Calculations on Co3 Ta1 in Pmmn with DFT (r2SCAN) yield an energy of formation of -0.08 eV/atom.
Calculations on Be1 Cd1 O4 Si1 in I-4 with DFT-PBEsol yield a volume of 11.3 Å³/atom.
Measurements on unstrained MgSiN2 (wurtzite-type superstructure, orthorhombic, Pna21) find a band gap of 5.6 eV (powder, X-ray absorption and emission spectroscopy). Calculations on orthorhombic MgSiN<sub>2</sub> in Pna2<sub>1</sub> (uniaxial strain ∥ [001]: +1.6%) with TASK yield a computed band gap of 5.91 eV.
With DFT (r2SCAN), we obtain for fluorite-type PtAl<sub>2</sub> in Fm-3m (uniaxial strain ∥ [111]: +1%) a density of states within about 0.2 eV of the Fermi level of 0.378 states/eV per atom, a mean Fermi velocity of 10.35 10⁵ m/s, an energy relative to the unstrained cell of 0.879 meV/atom and a uniaxial stress, positive in tension of 1.490 GPa.
Calculations on Fe2 Ni3 Pt5 in C2/m (uniaxial strain ∥ [010]: -2%) with EAM (force field) yield a volume of 12.7 Å³/atom.
With r²SCAN+SOC, we obtain for CoGe2 in P42/mnm (+2% biaxial strain in the (001) plane) a density of states within about 0.2 eV of the Fermi level of 0.499 states/eV per atom.
With DFT (LDA), we obtain for As1 Co1 O6 Sr2 in I4/m (remark: not the ground state) a net moment of 0.36 μB/atom.
With hybrid DFT (HSE06), we obtain for NaGaGeSe4 in I-4 (on the lattice of AgGaGeSe4) a computed band gap of 2.96 eV.
Calculations on Co3 Fe1 Si2 in C2/m (at p = 2.5 GPa) with DFT-PBEsol yield a longest distance from Co to its first shell of neighbours of 2.822 Å and a change in volume of -1.031 %.
Calculations on Se5 Sn4 Te3 Zn4 in Cmm2 (ordered, space group Cmm2, 58% unlike pairs) with rev-vdW-DF2 yield a volume of 28.4 Å³/atom.
With HSEsol, we obtain for Hf2 Sn2 Te10 Zr1 in P-3m1 a computed band gap of 0.00 eV.
With DFT (r2SCAN), we obtain for TiCo4Cu in F-43m (remark: doubtful) a bulk modulus of 177 GPa.
With PET-OMat-S (machine-learned potential), we obtain for Ni2 Pb1 Y1 in P6<sub>3</sub>/mmc an energy of formation of -0.32 eV/atom.
With DFT (LDA), we obtain for Na2 Nb1 S4 V1 in P-6m2 a mean electron mass of 0.83 m_e.
With DFT-PBEsol, we obtain for BaAgCuSb2 in P4/nmm an elastic constant C33 of 96.05 GPa, an elastic constant C44 of 35.82 GPa, a Poisson's ratio (Hill average) of 0.309, a longitudinal speed of sound in a polycrystal of 3.703 km/s, a transverse speed of sound in a polycrystal of 1.947 km/s and an elastic Debye temperature of 224.2 K.
Calculations on In3 S4 Sb1 Te2 in Cm with hybrid DFT (HSE06) yield a mean distance from the In site to its 4 nearest neighbours of 2.626 Å.
Calculations on Pb3MgS4 in Pmm2 with DFT (r2SCAN) yield a density of 6.336 g/cm³, a mean distance to the nearest neighbour of 2.683 Å, a lattice constant a of 4.157 Å, a lattice constant b of 11.54 Å, a lattice constant c of 4.228 Å and a mean distance from the Mg site to its 4 nearest neighbours of 2.563 Å.
Experimentally, unstrained TaSe2 (P63/mmc) has a volume of 21.58 Å³/atom (diffraction). Calculations on 2Ha-TaSe<sub>2</sub> (uniaxial strain ∥ [11-20]: -1%) with r²SCAN+D3(BJ) yield a volume of 22.1 Å³/atom.
Measurements on Cu1 S1 (Cmcm) find a volume of 16.71 Å³/atom (8 K, diffraction). With DFT (r2SCAN), we obtain for Cu1 S1 in P6<sub>3</sub>/mmc a volume of 14.7 Å³/atom.
Calculations on Fe1 Ge2 Mg6 in P-62m with AM05 yield a net moment of 0.17 μB/atom.
With DFT (LDA), we obtain for HgZn4Te5 in R3m (remark: doubtful: it includes the strain energy of another functional's geometry) an energy of formation of -0.31 eV/atom.
With evGW0@r²SCAN, we obtain for Ge5 N8 Si1 in Pm (strained +5.4% in shear between [001] and [010]) a computed band gap of 4.79 eV.
Calculations on In6Al2P3As5 in R3m with DFT-PBEsol yield a computed smallest direct gap of 0.195 eV.
With GLLB-SC, we obtain for MgCdSe2 in P-4m2 a computed band gap of 2.74 eV.